Computed values

[r²SCAN] BiInO3 (Pna21), -1.2% biaxial strain in the (001) plane: lattice constant a = 5.893 angstrom, length of lattice vector b = 5.557 angstrom, unit cell dimension c = 8.592 angstrom, mass density = 8.776 g/cm3, mean distance to the closest neighbouring atom = 2.145 angstrom, minimum distance from In to its nearest neighbors = 2.128 angstrom; vs experimental value: BiInO3 (Pna21): a = 5.955, b = 5.602, c = 8.386 Å (diffraction, on the paper's own axes)
[HSE06] SiS2 (Pna21), +1.5% biaxial strain in the (001) plane: lattice constant a = 5.983 angstrom, length of lattice vector b = 7.995 angstrom, unit cell dimension c = 5.783 angstrom, mass density = 2.214 g/cm3, mean distance to the closest neighbouring atom = 2.130 angstrom, minimum distance from S to its nearest neighbors = 2.130 angstrom; vs experimental value: unstrained SiS2 (orthorhombic, Ibam): density 2.02 g/cm³
[HSE06] In2GaAlP4 (Pm), -1% uniaxial strain along [010]: lattice constant a = 6.982 angstrom, length of lattice vector b = 3.978 angstrom, unit cell dimension c = 7.001 angstrom, mass density = 4.083 g/cm3, mean distance to the closest neighbouring atom = 2.409 angstrom, minimum distance from Al to its nearest neighbors = 2.355 angstrom
[r²SCAN] Al3 P2 Sb1 (I-4m2), (001) in-plane biaxial strain of +2%: lattice constant a = 4.116 angstrom, unit cell dimension c = 16.75 angstrom, mass density = 3.097 g/cm3, mean distance to the closest neighbouring atom = 2.457 angstrom, minimum distance from Sb to its nearest neighbors = 2.621 angstrom, distance from antimony to the furthest atom in its first coordination sphere = 2.621 angstrom
[r²SCAN] Al3 Cr1 (I4/mmm): lattice constant a = 3.823 angstrom, unit cell dimension c = 8.046 angstrom, mass density = 3.754 g/cm3, mean distance to the closest neighbouring atom = 2.703 angstrom
[r²SCAN] Ba2 Br6 K1 Na1 (R3): lattice constant a = 8.055 angstrom, unit cell dimension c = 21.09 angstrom, mass density = 3.430 g/cm3, mean distance to the closest neighbouring atom = 3.078 angstrom, minimum distance from Ba to its nearest neighbors = 3.192 angstrom, distance from barium to the furthest atom in its first coordination sphere = 3.270 angstrom
[r²SCAN] BaSr3Co2Pd2N2 (Fmmm), +0.5% biaxial strain in the (010) plane: lattice constant a = 7.010 angstrom, length of lattice vector b = 10.77 angstrom, unit cell dimension c = 11.12 angstrom, mass density = 6.001 g/cm3, mean distance to the closest neighbouring atom = 2.439 angstrom, minimum distance from Ba to its nearest neighbors = 2.840 angstrom
[r²SCAN] ordered W0.5Mo0.5Pt2 (P4/mmm): lattice constant a = 2.767 angstrom, unit cell dimension c = 11.97 angstrom, mass density = 19.20 g/cm3, mean distance to the closest neighbouring atom = 2.732 angstrom, mean interatomic distance between tungsten and its 12 nearest neighbouring atoms = 2.743 angstrom
[r²SCAN] MgPd2Au (C2/m): lattice constant a = 5.778 angstrom, length of lattice vector b = 5.773 angstrom, unit cell dimension c = 3.797 angstrom, mass density = 11.38 g/cm3, mean distance to the closest neighbouring atom = 2.787 angstrom, mean interatomic distance between gold and its 12 nearest neighbouring atoms = 2.821 angstrom
[r²SCAN] N1 Sn1 Ti2 (R-3m): lattice constant a = 3.170 angstrom, unit cell dimension c = 20.24 angstrom, mass density = 6.464 g/cm3, mean distance to the closest neighbouring atom = 2.317 angstrom
[r²SCAN] Bi1 Cs1 K1 Sc1 Te4 (P2/m): lattice constant a = 7.828 angstrom, length of lattice vector b = 4.448 angstrom, unit cell dimension c = 8.887 angstrom, mass density = 5.241 g/cm3, mean distance to the closest neighbouring atom = 3.174 angstrom, interaxial angle β in the conventional cell = 106.5 deg
[HSE06] In2Al3P5 (I-4m2), at 2 GPa: lattice constant a = 3.958 angstrom, unit cell dimension c = 28.01 angstrom, mass density = 3.523 g/cm3, mean distance to the closest neighbouring atom = 2.409 angstrom, minimum distance from P to its nearest neighbors = 2.365 angstrom, distance from phosphorus to the furthest atom in its first coordination sphere = 2.511 angstrom
[r²SCAN] Ac2 Br2 S1 Se1 (P-4m2), (001) in-plane biaxial strain of +1.5%: lattice constant a = 5.275 angstrom, unit cell dimension c = 7.348 angstrom, mass density = 5.888 g/cm3, mean distance to the closest neighbouring atom = 3.165 angstrom, minimum distance from Br to its nearest neighbors = 3.402 angstrom, distance from bromine to the furthest atom in its first coordination sphere = 3.730 angstrom
[r²SCAN] TiMoGe2Si2 (F222): lattice constant a = 4.754 angstrom, length of lattice vector b = 8.500 angstrom, unit cell dimension c = 8.651 angstrom, mass density = 6.560 g/cm3, mean distance to the closest neighbouring atom = 2.547 angstrom, mean interatomic distance between molybdenum and its 10 nearest neighbouring atoms = 2.713 angstrom
[r²SCAN] Ga1 In1 N4 Sc2 (P2/m): lattice constant a = 5.416 angstrom, length of lattice vector b = 3.201 angstrom, unit cell dimension c = 5.538 angstrom, mass density = 6.072 g/cm3, mean distance to the closest neighbouring atom = 2.223 angstrom, interaxial angle β in the conventional cell = 109.7 deg
[r²SCAN] Co2 Fe8 Ga1 Sn1 (I4/mmm): lattice constant a = 4.241 angstrom, unit cell dimension c = 16.71 angstrom, mass density = 8.321 g/cm3, mean distance to the closest neighbouring atom = 2.510 angstrom
[r²SCAN] Ge1 Si2 (I4_1/amd): lattice constant a = 3.896 angstrom, unit cell dimension c = 16.50 angstrom, mass density = 3.416 g/cm3, mean distance to the closest neighbouring atom = 2.372 angstrom, minimum distance from Si to its nearest neighbors = 2.360 angstrom, distance from silicon to the furthest atom in its first coordination sphere = 2.397 angstrom
[r²SCAN] Cd1 Mg2 Te3 (Cc): lattice constant a = 7.954 angstrom, length of lattice vector b = 13.77 angstrom, unit cell dimension c = 7.961 angstrom, mass density = 4.394 g/cm3, mean distance to the closest neighbouring atom = 2.804 angstrom, interaxial angle β in the conventional cell = 109.5 deg
[rVV10] SnFBr (P21/m): lattice constant a = 6.133 angstrom, length of lattice vector b = 4.434 angstrom, unit cell dimension c = 6.336 angstrom, mass density = 4.620 g/cm3, mean distance to the closest neighbouring atom = 2.469 angstrom, mean interatomic distance between tin and its 3 nearest neighbouring atoms = 2.364 angstrom
[PBEsol] AgTeO (P1), -1% biaxial strain in the (001) plane: lattice constant a = 4.155 angstrom, length of lattice vector b = 4.556 angstrom, unit cell dimension c = 6.505 angstrom, mass density = 7.241 g/cm3, mean distance to the closest neighbouring atom = 2.184 angstrom, minimum distance from O to its nearest neighbors = 1.897 angstrom
[r2SCAN+D3(BJ)] Hf2 Se1 Te5 Zr1 (P3m1), at p = 6 GPa: lattice constant a = 3.787 angstrom, unit cell dimension c = 18.73 angstrom, mass density = 8.314 g/cm3, mean distance to the closest neighbouring atom = 2.790 angstrom, minimum distance from Se to its nearest neighbors = 2.638 angstrom, distance from selenium to the furthest atom in its first coordination sphere = 2.638 angstrom
[r²SCAN] Al1 As1 Ga2 P2 (P3m1), (0001) in-plane biaxial strain of +3.6%: lattice constant a = 4.049 angstrom, unit cell dimension c = 9.432 angstrom, mass density = 3.761 g/cm3, mean distance to the closest neighbouring atom = 2.394 angstrom, minimum distance from Al to its nearest neighbors = 2.365 angstrom, distance from aluminum to the furthest atom in its first coordination sphere = 2.469 angstrom
[r²SCAN] Ca1 Sn1 Zn1 (P6_3mc), at p = 1 GPa: lattice constant a = 4.622 angstrom, unit cell dimension c = 7.508 angstrom, mass density = 5.359 g/cm3, mean distance to the closest neighbouring atom = 2.844 angstrom, minimum distance from Sn to its nearest neighbors = 2.756 angstrom, distance from tin to the furthest atom in its first coordination sphere = 3.397 angstrom; vs experimental value: Ca1 Sn1 Zn1 (P63mc) at ambient pressure: a = 4.621, c = 7.643 Å
[r²SCAN] T′-La4Ni3O8: lattice constant a = 3.949 angstrom, unit cell dimension c = 26.23 angstrom, mass density = 6.978 g/cm3, mean distance to the closest neighbouring atom = 2.149 angstrom; vs experimental value: a = 3.97, c = 26.092 Å (single crystal, 295 K, synchrotron single-crystal XRD)